DFT results

TaSe<sub>2</sub> (space group P6<sub>3</sub>/mmc, #194), sheet, 4 ML; PBE+D3(BJ); E<sub>vac</sub> − E<sub>F</sub>: 5.41 eV [experiment: TaSe2 (P63/mmc): work function = 5.5 eV (film, 4 layers, in-situ ultraviolet photoemission)]
Ga3AsSb2 (space group Imm2), (100) surface, 6.3 Å film; GGA-PBEsol; E<sub>vac</sub> − E<sub>F</sub>: 4.77 eV